Calculated properties

1. AgO4I [I-42m], +0.8% biaxial strain in the (001) plane: PBE+D3 E_strain 0.562 meV per atom, average in-plane stress (σxx + σyy)/2 (tensile > 0) 0.664 GPa
2. zinc blende MgSe: PBEsol cell volume per atom 26.2 Å³/atom
3. 10H-ZnS [P63mc], +0.8% biaxial strain in the (0001) plane: r2SCAN (0001) out-of-plane strain -0.437 %
4. AuTe2I [Pmma], -1.2% biaxial strain in the (001) plane: PBEsol (remark: doubtful) N(E) within ~0.2 eV of EF 0.115 states/eV per atom
5. Cs2ZrF4I2 [P4/mmm]: r2SCAN enthalpy of formation -2.54 eV atom⁻¹
6. Tl2CdGeTe4 [I-42m], -1% uniaxial strain along [001]: PBEsol cell volume per atom 30.1 Å³/atom [measured: unstrained Tl2CdGeTe4 (I-42m): volume 31.08 Å³/atom (175 K, diffraction)]
7. 51R-SiC, +1% biaxial strain in the (0001) plane: r2SCAN cell volume per atom 10.5 Å³/atom [measured: unstrained SiC (51-layer polytype, R3m): volume 10.34 Å³/atom (diffraction)]
8. CoPtNi2Al4 [I4/mmm]: PBE lattice parameter a 5.934 Å, c 5.809 Å, mass per unit volume 7.782 g/cc, mean distance to the closest neighbouring atom 2.552 Å, shortest center-to-vertex distance in the Co coordination polyhedron 2.552 Å, largest Co–ligand distance in the first coordination shell 2.552 Å
9. Mg2ZnO3 [Immm], +3% biaxial strain in the (001) plane: PBEsol E_strain 17.58 meV per atom, average in-plane stress (σxx + σyy)/2 (tensile > 0) 9.815 GPa
10. La2Y2N3F3 [Pm], -0.8% uniaxial strain along [001]: PBE reciprocal of the direction-averaged inverse hole effective mass 1.194 m0, E_strain 0.358 meV per atom, uniaxial normal stress (compression negative) -0.781 GPa
11. ordered Zn0.5Cd0.5Te [P-4m2], +2.4% biaxial strain in the (001) plane: PBE theoretical minimum vertical band gap 0.581 eV
12. ZrCl3 [P6_3/mcm], +1.5% uniaxial strain along [1-100]: LDA E_strain 0.519 meV per atom, uniaxial normal stress (compression negative) 0.411 GPa
13. ordered MoSe1.5Te0.5 [P3m1], P3m1 order with 15% unlike pairs: PBE+D3(BJ) mass per unit volume 7.417 g/cc, mean distance to the closest neighbouring atom 2.562 Å, lattice parameter a 3.331 Å, c 25.92 Å
14. VSe2, two-dimensional structure: PBEsol N(E) within ~0.2 eV of EF 0.843 states/eV per atom
15. MnIrGa2 [P4/mmm]: PBEsol mass per unit volume 12.01 g/cc, mean distance to the closest neighbouring atom 2.593 Å, lattice parameter a 2.875 Å, c 6.468 Å, average distance from the Ir site to its 8 nearest neighbors 2.607 Å
16. diamond cubic Si [Fd-3m]: PBEsol cell volume per atom 20.1 Å³/atom [measured: volume 20.02 Å³/atom (298 K, diffraction)]
17. CrZrCN [P4/mmm]: PET-OMat-S (machine-learned potential) (remark: not the ground state) min. optical phonon freq. at Γ (imag. as negative) -184.1 cm⁻¹
18. ordered Sn0.25Si0.75O2 [C2/m], at 6 GPa: WC reciprocal of the direction-averaged inverse hole effective mass 1.317 m0
19. Se3Cl2 [P2_1/c], -1.2% uniaxial strain along [100]: r2SCAN+D3(BJ) largest Se–ligand distance in the first coordination shell 2.513 Å, mean lateral strain ε_lat 0.254 %
20. Y6MnCoSn [Immm]: PBE lattice parameter a 9.499 Å, lattice parameter b 9.574 Å, c 10.18 Å
21. Fe2Ga [Cmmm]: PBEsol N(E) within ~0.4 eV of EF 0.863 states/eV per atom, maximum local spin moment 1.951 μB
22. NaHSeO4 [P21/c], +2.4% uniaxial strain along [001], other dimensions held: r2SCAN mean distance to the closest neighbouring atom 1.559 Å, shortest center-to-vertex distance in the O coordination polyhedron 1.006 Å, largest O–ligand distance in the first coordination shell 1.658 Å
23. NbN [P63/mmc], on the lattice of HfN: PET-MAD-S 1.6 (machine-learned potential) (remark: without LO-TO splitting) maximum zone-center phonon frequency (no LO-TO splitting) 658 cm⁻¹
24. TiTa8AlC6 [P-6m2]: PBE (remark: without LO-TO splitting) maximum zone-center phonon frequency (no LO-TO splitting) 679 cm⁻¹